Calculated properties

With r²SCAN, we obtain for goethite (HFeO2) (Pnma) a highest spin magnetic moment among all atomic sites of 3.734 μB. As measured, it has an ordered moment of 3.8 μB (powder, for Fe, quoted from Bocquet and Kennedy).